PBE+D3(BJ) run on tetragonal CdSnO2 (space group P4mm, No. 99) finished: volume per atom = 16.8 Å³/atom
GGA-PBE run on Bi (space group Fm-3m) finished: DOS within ~0.4 eV of E_F = 0.754 states/eV per atom, ΔE (vs. Pm-3m phase) = 136.5 meV atom⁻¹
GGA-PBE run on rhombohedral Ti3WCo8 (space group R3m, No. 160) finished: DOS within ~0.4 eV of E_F = 1.469 states/eV per atom
GGA-PBEsol run on calcite-type ZnCO3, -3.6% [0001] uniaxial strain finished: volume per atom = 9.2 Å³/atom; vs observed: unstrained ZnCO3 (R-3c): volume 9.39 Å³/atom (diffraction)
GW (G₀W₀@PBEsol) run on tetragonal Ba2ZrTiO6 (space group P4/mmm, No. 123), pressurized to 16 GPa finished: calculated band gap E_g = 3.99 eV; vs observed: Ba2ZrTiO6 (alloy, Pm-3m) at ambient pressure: band gap 3.3 eV (diffuse reflectance)
GFN1-xTB (tight binding) run on TiMo2Se6, sheet finished: calculated band gap E_g = 0.00 eV
HSE06 hybrid DFT run on LaLuSc2O6 (space group P-3m1) finished: calculated band gap E_g = 4.85 eV
PET-OMat-S (machine-learned potential) run on tetragonal SrCaRu2O6 (space group I-42m, No. 121), uniaxial [110] strain of +3%, laterally clamped finished: strain energy per atom = 8.148 meV atom⁻¹, applied uniaxial stress (σ > 0 for tension) = 6.885 GPa
LDA (VWN) run on rhombohedral Mo3Cr3Ge2 (space group R32, No. 155) finished: DOS within ~0.2 eV of E_F = 0.685 states/eV per atom
r2SCAN meta-GGA run on rhombohedral Sc2PbSnO6 (space group R3, No. 146) finished: direction-averaged hole mass m_h (harmonic mean) = 2.484 m0
PET-OMAD-S (machine-learned potential) run on PbZnSe2 (space group P3m1) finished: volume per atom = 29.1 Å³/atom
PET-OMat-S (machine-learned potential) run on monoclinic Bi2FeAlO6 (space group C2/m, No. 12) finished: K_0 = 119 GPa
DFT-LDA run on trigonal GaAlN2 (space group P3m1, No. 156), uniaxial [0001] strain of -2.25%, laterally clamped finished: calculated minimum direct band gap = 2.998 eV
GFN1-xTB (tight binding) run on Ge3Si (space group C2/m), -1% biaxial strain in the (001) plane finished: lowest Γ-point phonon frequency excluding acoustic modes (imaginary reported as negative) = 48.80 1/cm
GGA-PBE run on hexagonal La3ScGe3 (space group P-6m2, No. 187), pressurized to 3 GPa (remark: doubtful) finished: DOS within ~0.2 eV of E_F = 0.357 states/eV per atom
r2SCAN meta-GGA run on cubic WS3 (space group Pm-3m, No. 221), +4.5% biaxial strain in (001), no Poisson relaxation finished: mean nearest-neighbour (NN) spacing = 2.386 Å, min. S–1NN distance = 2.333 Å, longest S–X distance (X = first-shell neighbor) = 2.438 Å
GGA-PBEsol run on trigonal Al6PAs5 (space group P3m1, No. 156) finished: E_form = -0.45 eV per atom
r2SCAN meta-GGA run on rhombohedral Nb2WMo2 (space group R-3m, No. 166), (0001) in-plane biaxial strain of -1% finished: strain component in the direction normal to (0001) = 1.290 %
PET-OMAD-S+D3(BJ) (machine-learned potential) run on NaAlSi2N4 (space group I-4) finished: modulus of rigidity (Hill average) = 76.96 GPa, Hill-averaged Young's modulus = 203.4 GPa, elastic constant C11 = 316.4 GPa, elastic constant C12 = 124.9 GPa, elastic constant C13 = 171.0 GPa, elastic constant C33 = 190.4 GPa
GGA-PBEsol run on monoclinic GeSiO4 (space group P21, No. 4), uniaxial [100] strain of +1.5%, laterally clamped finished: strain energy per atom = 0.354 meV atom⁻¹, applied uniaxial stress (σ > 0 for tension) = 0.781 GPa
DFT-LDA run on trigonal Al2AsSb (space group P3m1, No. 156), +1% [1-100] uniaxial strain (remark: without LO-TO splitting) finished: maximum zone-center phonon frequency (no LO-TO splitting) = 365 1/cm
PET-OMat-S (machine-learned potential) run on rhombohedral In2GaBSb4 (space group R3m, No. 160) finished: E_form = 0.19 eV per atom
GGA-PBEsol run on wurtzite MgO (space group P63mc, No. 186), +2.4% [0001] uniaxial strain (remark: without LO-TO splitting) finished: maximum zone-center phonon frequency (no LO-TO splitting) = 519 1/cm; vs observed: unstrained MgO (rocksalt, Fm-3m): highest zone-centre phonon 396 cm⁻¹ (single crystal, 300 K, infrared spectroscopic ellipsometry)
PET-OMat-S (machine-learned potential) run on VMoGeSi3 (space group Amm2) finished: modulus of rigidity (Hill average) = 130.4 GPa, Hill-averaged Young's modulus = 312.1 GPa